{"compound": "Hf2SnS4TeSe", "space_group": "Cm", "method": "r2SCAN+D3(BJ)", "volume [Å³/atom]": 25}
{"compound": "MgCd3", "space_group": "I4/mmm, #139", "method": "r2SCAN+D3(BJ)", "volume [Å³/atom]": 21, "experiment": "MgCd3 (P63/mmc): volume 21.22 Å³/atom (diffraction)"}